Simulation summary

[HSE06] orthorhombic KTaS3 (space group #62): computed Eg^dir = 1.72 eV
[r2SCAN] tetragonal YCoP (space group #109), non-spin-polarized: E_f = -1.08 eV/atom
[r2SCAN+U] cubic Ba2CoUO6 (space group #225): E_f = -3.04 eV/atom
[r2SCAN] orthorhombic Cu2AlBS4 (space group #31): high-frequency dielectric constant ε∞ (r2SCAN) = 6.68
[r2SCAN] YAcO2Cl2 (space group Ima2): computed E_gap = 5.49 eV
[vdW-DF3-opt2] orthorhombic TaTcO4Cl4 (space group #38): exfoliation energy (E_exf) = 11.6 meV/Å^2
[r2SCAN] trigonal Zr2N2S (space group #164): volumetric mass density = 5.52 g cm⁻³, decomposition energy (negative if stable) = 11 meV/atom
[r2SCAN+D4] monoclinic (C2H6O)(Cl2) (space group #11): average volume per atom = 11.6 Å3/atom
[r2SCAN] tetragonal LiCoAlH5 (space group #129): computed E_gap = 0.00 eV
[r2SCAN+rVV10] monoclinic AcSn2Br7 (space group #11): computed E_gap = 2.93 eV
[r2SCAN] tetragonal NaMnAlAs2 (space group #115): average volume per atom = 24.4 Å3/atom
[PBEsol] B2 LaMg (space group Pm-3m), compare: elements: volume V from the PBE functional revised for solids (PBEsol) = 29.88 Å3/atom, E_form at the PBEsol level = -0.092 eV/atom [measured: volume = 31.17 Å³/atom (diffraction), formation enthalpy = -24.3 kJ/mol, or -0.126 eV/atom (298 K)]
[r2SCAN+rVV10] trigonal BaBi2O6 (space group #162): E_f = -1.55 eV/atom
[r2SCAN] Na3Ag(PO4)2 (space group C2/m): average volume per atom = 11.8 Å3/atom
[r2SCAN] OsSi2 (space group Cmce): net magnetization = 0.00 Bohr magnetons per atom
[HSE06] elpasolite Cs2NaBiF6 (space group #225): E_f = -2.71 eV/atom
[r2SCAN+rVV10] tetragonal CaFeGe (space group #129): volumetric mass density = 4.71 g cm⁻³, decomposition energy (negative if stable) = 108 meV/atom, cohesive energy (E_coh) = 4.14 eV/atom, electronic density of states at the Fermi level N(EF) = 0.02 per eV per atom
[r2SCAN+rVV10] orthorhombic RbKBiAs (space group #19): net magnetization = 0.00 Bohr magnetons per atom
[r2SCAN] Al5C3N (space group R-3m): E_f = -0.46 eV/atom
[PBEsol] Sc3Fe2Si3 (space group Cmcm): volumetric mass density = 4.49 g cm⁻³, electronic density of states at the Fermi level N(EF) = 0.47 per eV per atom
[PBE] hexagonal HfV2 (space group #191): E_f = 0.28 eV/atom
[r2SCAN] trigonal LiTlF4 (space group #143): computed E_gap = 2.97 eV
[HSE06] O3-NaTiO2: net magnetization = 0.00 Bohr magnetons per atom
[r2SCAN] hexagonal KCdP (space group #187): net magnetization = 0.00 Bohr magnetons per atom
[r2SCAN] orthorhombic Y3Mg2Cu3Tl (space group #38): net magnetization = 0.00 Bohr magnetons per atom
[r2SCAN] hexagonal U6Co9B4 (space group #191): volumetric mass density = 13.73 g cm⁻³, decomposition energy (negative if stable) = 58 meV/atom, cohesive energy (E_coh) = 5.49 eV/atom, electronic density of states at the Fermi level N(EF) = 0.60 per eV per atom
[r2SCAN] hexagonal ZnWN2 (space group #186): average volume per atom = 10.5 Å3/atom
[r2SCAN] monoclinic Ag2CuF6 (space group #14): maximum magnetic moment on an individual atom = 1.02 μB, magnetic polarization J = 0.10 T, spin polarization ratio at the Fermi energy (absolute value) = 100 %, magnetic energy difference ΔE = E_other − EFM (lowest-energy other order) = 5 meV per magnetic atom
[r2SCAN+rVV10] hexagonal RbTiI3 (space group #194): average volume per atom = 37.8 Å3/atom [measured: RbTiI3 (P63cm): volume = 38.58 Å³/atom (diffraction)]
[r2SCAN+D3] orthorhombic ScSI (space group #59): E_f = -1.89 eV/atom
[r2SCAN+U] O'3-sodium nickelate (space group #12): volumetric mass density = 4.80 g cm⁻³ [measured: density = 4.72 g/cm³ (monoclinic low-temperature form)]
[r2SCAN] PaSb2 (space group P4/nmm): volumetric mass density = 9.59 g cm⁻³, decomposition energy (negative if stable) = -118 meV/atom, cohesive energy (E_coh) = 4.45 eV/atom, electronic density of states at the Fermi level N(EF) = 0.78 per eV per atom